Calculated properties

1. PbPoSn2Te2 [No. 156]: r2SCAN+rVV10 theoretical density 7.53 g cm⁻³, E_compound − E_competing phases 7 meV/atom, cohesive energy per atom 3.21 eV atom⁻¹
2. BO4Pa [No. 141]: r²SCAN K_0 219 GPa
3. Ni2Al3Si [P-4m2], (100) surface, no spin: r²SCAN γ_surf 1.7 J m-2
4. InNb4Zr2 [No. 65]: r2SCAN+rVV10 E_f -0.1 eV atom⁻¹
5. Ti3SiC2 [P63/mmc]: r²SCAN intrinsic (phonon-limited) resistivity along the easy transport direction at room temperature 17.36 micro-ohm cm, resistivity anisotropy ρ_max/ρ_min 1.34, phonon-limited resistivity at 77 K from the Ziman formula (r2SCAN) 1.69 micro-ohm cm, r2SCAN phonon-limited TCR at room temperature 0.440 % per K, r2SCAN Drude scattering time τ at room temperature 14.1 fs, Drude plasma frequency calculated with r2SCAN 4.28 eV
6. FeAsO4 [I41md]: r2SCAN+U E_f -1.5 eV atom⁻¹ [measured: FeAsO4 (P21/c): formation enthalpy = -899 kJ/mol (298.15 K, calorimetry)]
7. LaN2NiPr [No. 62]: r²SCAN G-modulus 61 GPa, E 158 GPa
8. Se8Ta5 [No. 164]: optB86b-vdW magnetic moment 0.1 Bohr magnetons per atom
9. OsRe6Ru [No. 25]: r²SCAN theoretical density 20.22 g cm⁻³, E_compound − E_competing phases 5 meV/atom, DOS at E_F 0.76 per eV per atom
10. Cu2In2S3Se [No. 5]: HSE theoretical smallest valence-to-conduction band separation at the same k-point 1.18 eV, theoretical band gap in the presence of spin-orbit coupling 1.17 eV, theoretical density 4.94 g cm⁻³, E_compound − E_competing phases 4 meV/atom [measured: CuInS1.5Se0.5 (alloy, I-42d): band gap = 1.3 eV (film, spray pyrolysis); CuInSe0.5S1.5 (alloy, I-42d): band gap = 1.33 eV (film, 295 K, optical transmission)]
11. NOF3 (trifluoramine oxide) [No. 164]: HSE theoretical band gap E_g 7.3 eV
12. AlGe8As [R3m], (0001) surface: r2SCAN+rVV10 (remark: may be polar) γ_surf 1.3 J m-2